Calculated properties

Zr-Ni-Ga compound Zr4NiGa (I422, no. 97) / DFT (r2SCAN) / spectral width of the indefinite-permittivity range: 0.00 eV / average interband ε₂ between 800 and 2500 nm: 58
RbCsSiSeS2 (C2/m, no. 12) / r2SCAN+rVV10 / mh* along b: 1.0 m₀ / mh* at 18° from [101]: 2.1 m₀ / mh* at 4° from [10−1]: 4.2 m₀
La-Ni-Bi compound La4NiBi2 (I4/mmm, no. 139) / r2SCAN+rVV10 / perceptual lightness L*: 71 / CIE 1976 a* coordinate: -2 / CIELAB yellow-blue coordinate b*: 1 / CIELAB chroma C*: 2
Tl2VF6 (C2/m) / r2SCAN+U / energy above the hull (EAH): 0.0 meV/atom / ρ_calc: 6.66 g/cc / ΔHf (incl. SOC): -2.593 eV per atom
lanthanum nickel copper boride (La2Ni4CuB4) (C2/m, no. 12) / DFT (r2SCAN) / elastic constant C44: 61.9 GPa / elastic constant C55: 43.3 GPa / elastic constant C66: 106 GPa / elastic constant C15: 16.1 GPa / elastic constant C25: -3.7 GPa / elastic constant C35: 2.2 GPa
thallium manganese tin bromide (TlMnSnBr5) (C2/c, no. 15) / r2SCAN+U+rVV10 / electron effective mass along b: 0.84 m₀ / me* at 15° from the (100) plane normal: 0.86 m₀ / electron effective mass in a direction tilted 15 degrees from the c axis: 2.5 m₀
MoO3 (P4/nmm) / DFT (r2SCAN) / 4d-projected electron count per Mo site in the occupied bands: 3.3 / mean energy of the filled molybdenum 4d states measured from the valence band edge: -4.84 eV / 2p-projected electron count per O site in the occupied bands: 4.7 / mean energy of the filled oxygen 2p states measured from the valence band edge: -3.10 eV
titanium vanadium oxide (TiV3O8) (Cc, no. 9) / r2SCAN+U shifted to the HSE06 gap / refractive index for 589 nm light polarised parallel to the b-axis: 2.53 / index of refraction at 589 nm almost perpendicular to the ab-plane: 2.59 / n (λ = 589 nm, E at 7° to a): 2.70
La6SeCl8 (R-3) / hybrid DFT (HSE06) / theoretical band-gap energy: 0.00 eV
Ba2CuMgCr2F14 (C2/c) / r2SCAN+U / saturation magnetization: 0.22 T
sodium neptunium titanium sulfide (Na3NpTi2S6) (C2/m, no. 12) / DFT (r2SCAN) / electric field gradient Vzz at Ti: 1.52 ×10²¹ V/m² / titanium electric field gradient (EFG) asymmetry parameter: 0.54 / size of the Ti NMR quadrupolar coupling CQ: 9.06 MHz / highest zero-field quadrupole resonance frequency of the Ti nuclei: 1.88 MHz
K2Mn(SeO3)2 (R-3m) / r2SCAN+U / mean atomic volume: 15.5 A^3/atom; vs measured: volume 15.45 Å³/atom (diffraction)